{"formula": "N5 Nb1 Zr4", "sg": "R-3m", "xc": "PET-OMat-S (machine-learned potential)", "elastic stiffness constant C44 [GPa]": 165.2, "isotropic Poisson ratio (VRH)": 0.283, "polycrystalline P-wave velocity [km s⁻¹]": 7.510, "transverse acoustic velocity vT in polycrystalline form [km s⁻¹]": 4.134, "elastic Debye temperature θD [K]": 600.9}
{"formula": "Ag2 Al3 Mo2 Ni1", "sg": "P4mm", "xc": "PET-OMat-S (machine-learned potential)", "elastic stiffness constant C44 [GPa]": 60.68, "isotropic Poisson ratio (VRH)": 0.336, "polycrystalline P-wave velocity [km s⁻¹]": 5.299, "transverse acoustic velocity vT in polycrystalline form [km s⁻¹]": 2.636, "elastic Debye temperature θD [K]": 354.9}
{"formula": "Ag1 Ta1 Zn6", "sg": "P4/mmm", "xc": "PET-MAD-S 1.6 (machine-learned potential)", "elastic stiffness constant C44 [GPa]": 52.23, "isotropic Poisson ratio (VRH)": 0.354, "polycrystalline P-wave velocity [km s⁻¹]": 3.969, "transverse acoustic velocity vT in polycrystalline form [km s⁻¹]": 1.885, "elastic Debye temperature θD [K]": 256.7}
{"formula": "Ag1 Ca1 Pb2", "sg": "P4/nmm", "xc": "HSE", "elastic stiffness constant C44 [GPa]": 7.65, "isotropic Poisson ratio (VRH)": 0.379, "polycrystalline P-wave velocity [km s⁻¹]": 2.557, "transverse acoustic velocity vT in polycrystalline form [km s⁻¹]": 1.128, "elastic Debye temperature θD [K]": 126.4}
{"formula": "PbZnTe2", "sg": "R3m", "xc": "PET-OMat-S+D3(BJ) (machine-learned potential)", "elastic stiffness constant C44 [GPa]": 6.27, "isotropic Poisson ratio (VRH)": 0.313}
{"formula": "Cl6 In2 K1 Y1", "sg": "R3", "xc": "MACE-MPA-0 (machine-learned potential)", "elastic stiffness constant C44 [GPa]": 4.61, "isotropic Poisson ratio (VRH)": 0.377, "polycrystalline P-wave velocity [km s⁻¹]": 2.440, "transverse acoustic velocity vT in polycrystalline form [km s⁻¹]": 1.084, "elastic Debye temperature θD [K]": 111.1}
{"formula": "Pd2Al", "sg": "P63/mmc", "xc": "PET-MAD-S 1.6 (machine-learned potential)", "elastic stiffness constant C44 [GPa]": 38.75, "isotropic Poisson ratio (VRH)": 0.381, "polycrystalline P-wave velocity [km s⁻¹]": 4.829, "transverse acoustic velocity vT in polycrystalline form [km s⁻¹]": 2.115, "elastic Debye temperature θD [K]": 291.7}
{"formula": "Ag1 F2 H1", "sg": "R-3m", "xc": "PET-MAD-S 1.6 (machine-learned potential)", "elastic stiffness constant C44 [GPa]": 1.75, "isotropic Poisson ratio (VRH)": 0.466, "polycrystalline P-wave velocity [km s⁻¹]": 3.385, "transverse acoustic velocity vT in polycrystalline form [km s⁻¹]": 0.856, "elastic Debye temperature θD [K]": 121.2}
{"formula": "LaRu3Ni2", "sg": "P6/mmm", "xc": "MACE-MPA-0 (machine-learned potential)", "elastic stiffness constant C44 [GPa]": 59.25, "isotropic Poisson ratio (VRH)": 0.355, "polycrystalline P-wave velocity [km s⁻¹]": 4.601, "transverse acoustic velocity vT in polycrystalline form [km s⁻¹]": 2.181, "elastic Debye temperature θD [K]": 287.4}
{"formula": "HgZn4SSe4", "sg": "I-4m2", "xc": "PET-OMat-S (machine-learned potential)", "elastic stiffness constant C44 [GPa]": 33.97, "isotropic Poisson ratio (VRH)": 0.305, "polycrystalline P-wave velocity [km s⁻¹]": 3.962, "transverse acoustic velocity vT in polycrystalline form [km s⁻¹]": 2.099, "elastic Debye temperature θD [K]": 241.5}
{"formula": "Al1 B1 Ga3 Sb5", "sg": "R3m", "xc": "PET-OMat-S (machine-learned potential)", "elastic stiffness constant C44 [GPa]": 27.26, "isotropic Poisson ratio (VRH)": 0.256, "calculated Vickers hardness (empirical relation) [GPa]": 4.501, "polycrystalline P-wave velocity [km s⁻¹]": 4.205, "transverse acoustic velocity vT in polycrystalline form [km s⁻¹]": 2.410, "elastic Debye temperature θD [K]": 263.5}
{"formula": "Co3 Fe1 Hf2", "sg": "P63/mmc", "xc": "PET-OMat-S (machine-learned potential)", "elastic stiffness constant C44 [GPa]": 55.94, "isotropic Poisson ratio (VRH)": 0.302, "polycrystalline P-wave velocity [km s⁻¹]": 4.468, "transverse acoustic velocity vT in polycrystalline form [km s⁻¹]": 2.380, "elastic Debye temperature θD [K]": 331.3}
{"formula": "Ag1 Li1 O4 Sr2", "sg": "P4/mmm", "xc": "SevenNet-l3i5 (machine-learned potential)", "elastic stiffness constant C44 [GPa]": 27.28, "isotropic Poisson ratio (VRH)": 0.271, "polycrystalline P-wave velocity [km s⁻¹]": 5.016, "transverse acoustic velocity vT in polycrystalline form [km s⁻¹]": 2.813, "elastic Debye temperature θD [K]": 383.1}
{"formula": "Ge1 Si7 Sn8", "sg": "P-4", "xc": "PET-OMat-S (machine-learned potential)", "elastic stiffness constant C44 [GPa]": 41.20, "isotropic Poisson ratio (VRH)": 0.239, "calculated Vickers hardness (empirical relation) [GPa]": 4.955, "polycrystalline P-wave velocity [km s⁻¹]": 4.593, "transverse acoustic velocity vT in polycrystalline form [km s⁻¹]": 2.689, "elastic Debye temperature θD [K]": 292.8}
{"formula": "Zr6VSb2", "sg": "P-62m", "xc": "PET-OMat-S (machine-learned potential)", "elastic stiffness constant C44 [GPa]": 57.27, "isotropic Poisson ratio (VRH)": 0.322, "polycrystalline P-wave velocity [km s⁻¹]": 4.656, "transverse acoustic velocity vT in polycrystalline form [km s⁻¹]": 2.388, "elastic Debye temperature θD [K]": 284.2}
{"formula": "Cu1 Mg5", "sg": "P4/mmm", "xc": "SevenNet-0 (machine-learned potential)", "elastic stiffness constant C44 [GPa]": 14.57, "isotropic Poisson ratio (VRH)": 0.367, "polycrystalline P-wave velocity [km s⁻¹]": 5.023, "transverse acoustic velocity vT in polycrystalline form [km s⁻¹]": 2.300, "elastic Debye temperature θD [K]": 282.4}
{"formula": "As1 B3 In2 Sb4", "sg": "R3m", "xc": "PET-OMat-S (machine-learned potential)", "elastic stiffness constant C44 [GPa]": 26.85, "isotropic Poisson ratio (VRH)": 0.292, "calculated Vickers hardness (empirical relation) [GPa]": 4.602, "polycrystalline P-wave velocity [km s⁻¹]": 4.205, "transverse acoustic velocity vT in polycrystalline form [km s⁻¹]": 2.280, "elastic Debye temperature θD [K]": 265.0}
{"formula": "BeHg5S4Te2", "sg": "P3m1", "xc": "PET-MAD-S 1.6 (machine-learned potential)", "elastic stiffness constant C44 [GPa]": 12.70, "isotropic Poisson ratio (VRH)": 0.363, "polycrystalline P-wave velocity [km s⁻¹]": 3.150, "transverse acoustic velocity vT in polycrystalline form [km s⁻¹]": 1.459, "elastic Debye temperature θD [K]": 163.3}
{"formula": "Fe3 Ge4 Mn1", "sg": "R3", "xc": "PET-OMat-S (machine-learned potential)", "elastic stiffness constant C44 [GPa]": 72.51, "isotropic Poisson ratio (VRH)": 0.243, "polycrystalline P-wave velocity [km s⁻¹]": 5.246, "transverse acoustic velocity vT in polycrystalline form [km s⁻¹]": 3.055, "elastic Debye temperature θD [K]": 429.5}
{"formula": "Al1 Ni2 Ta1", "sg": "P4/mmm", "xc": "PET-OMat-S (machine-learned potential)", "elastic stiffness constant C44 [GPa]": 119.8, "isotropic Poisson ratio (VRH)": 0.316, "polycrystalline P-wave velocity [km s⁻¹]": 5.229, "transverse acoustic velocity vT in polycrystalline form [km s⁻¹]": 2.715, "elastic Debye temperature θD [K]": 383.5, "observed": "Al1 Ni2 Ta1 (Fm-3m): Debye temperature = 299 K (calorimetric, low-temperature specific heat)"}
{"formula": "Bi1 I6 In1 Rb2", "sg": "R3", "xc": "MACE-MPA-0 (machine-learned potential)", "elastic stiffness constant C44 [GPa]": 5.85, "isotropic Poisson ratio (VRH)": 0.355, "polycrystalline P-wave velocity [km s⁻¹]": 2.032, "transverse acoustic velocity vT in polycrystalline form [km s⁻¹]": 0.963, "elastic Debye temperature θD [K]": 87.05}
{"formula": "O1 Se1 Ti1", "sg": "P31", "xc": "PET-MAD-S 1.6 (machine-learned potential)", "elastic stiffness constant C44 [GPa]": 11.17, "isotropic Poisson ratio (VRH)": 0.213, "polycrystalline P-wave velocity [km s⁻¹]": 2.932, "transverse acoustic velocity vT in polycrystalline form [km s⁻¹]": 1.772, "elastic Debye temperature θD [K]": 201.2}
{"formula": "Al5 As1 Ga2 P6", "sg": "R3m", "xc": "SevenNet-l3i5 (machine-learned potential)", "elastic stiffness constant C44 [GPa]": 33.90, "isotropic Poisson ratio (VRH)": 0.288, "calculated Vickers hardness (empirical relation) [GPa]": 5.940, "polycrystalline P-wave velocity [km s⁻¹]": 6.632, "transverse acoustic velocity vT in polycrystalline form [km s⁻¹]": 3.619, "elastic Debye temperature θD [K]": 434.6}
{"formula": "Pt5Pd3", "sg": "R-3m", "xc": "SevenNet-0 (machine-learned potential)", "elastic stiffness constant C44 [GPa]": 42.83, "isotropic Poisson ratio (VRH)": 0.390, "polycrystalline P-wave velocity [km s⁻¹]": 3.992, "transverse acoustic velocity vT in polycrystalline form [km s⁻¹]": 1.694, "elastic Debye temperature θD [K]": 228.2}